Simulation summary

ZrRuN [Pmn21, orthorhombic] / MACE-MPA-0 (machine-learned potential) / lowest optical phonon at the zone centre (negative if imaginary): 85.62 cm⁻¹
Sb2SeTe2, ultrathin sheet, under an in-plane biaxial strain of +3% / DFT-PBEsol / lowest optical phonon at the zone centre (negative if imaginary): 48.11 cm⁻¹
CdTeMoO6 [P-421m, tetragonal], +2.4% biaxial strain in (001), no Poisson relaxation / PBE+D3(BJ) / lowest optical phonon at the zone centre (negative if imaginary): 28.03 cm⁻¹ / mean electronic relative permittivity: 4.715 / long-wavelength refractive index (mean over directions): 2.171 / birefringence (extraordinary less ordinary index): -0.262; vs measured: unstrained CdTeMoO6 (P-421m): size of the birefringence 0.2219 (at 1546.7 nm, optically negative, ordinary less extraordinary index)
Si5C3 [P-43m, cubic], -1.5% equibiaxial strain in (001) / PET-OMat-S (machine-learned potential) / lowest optical phonon at the zone centre (negative if imaginary): 250.3 cm⁻¹
HfTiN2 [P4/mmm] / DFT-PBE / lowest optical phonon at the zone centre (negative if imaginary): 204.6 cm⁻¹
tantalum disulfide, ultrathin sheet / PET-OMat-S (machine-learned potential) / lowest optical phonon at the zone centre (negative if imaginary): 197.0 cm⁻¹
GaAl2BSb4 [Pm] / MACE-MPA-0+D3(BJ) (machine-learned potential) / lowest optical phonon at the zone centre (negative if imaginary): 49.61 cm⁻¹
strontium gallium tantalate [Fm-3m, cubic], +2% equibiaxial strain in (110) / DFT-PBEsol / lowest optical phonon at the zone centre (negative if imaginary): -112.6 cm⁻¹ / mean electronic relative permittivity: 4.563 / long-wavelength refractive index (mean over directions): 2.136
CdMnTe2 [P3m1] / DFT-PBEsol (remark: not the ground state) / lowest optical phonon at the zone centre (negative if imaginary): 30.91 cm⁻¹
rutile titanium dioxide, +1.5% equibiaxial strain in (001) / GFN1-xTB (tight binding) / lowest optical phonon at the zone centre (negative if imaginary): -172.7 cm⁻¹
Pb2Si3C5 [Cm, monoclinic] / PET-OMat-S (machine-learned potential) / lowest optical phonon at the zone centre (negative if imaginary): 78.53 cm⁻¹
1T-SnSe2 [P-3m1], -1.5% biaxial strain in the (0001) plane / SevenNet-0+D3(BJ) (machine-learned potential) / lowest optical phonon at the zone centre (negative if imaginary): 118.7 cm⁻¹
rocksalt scandium monosulfide, -1% equibiaxial strain in (001) / WC / lowest optical phonon at the zone centre (negative if imaginary): 314.6 cm⁻¹
Al2AsSb [R3m, rhombohedral] / DFT-PBEsol / lowest optical phonon at the zone centre (negative if imaginary): 58.85 cm⁻¹
YScAlN3 [P3m1] / MACE-MPA-0 (machine-learned potential) / lowest optical phonon at the zone centre (negative if imaginary): 79.12 cm⁻¹
GeSSe, ultrathin sheet, in the unit cell of SnSSe / DFT-PBE / lowest optical phonon at the zone centre (negative if imaginary): 113.3 cm⁻¹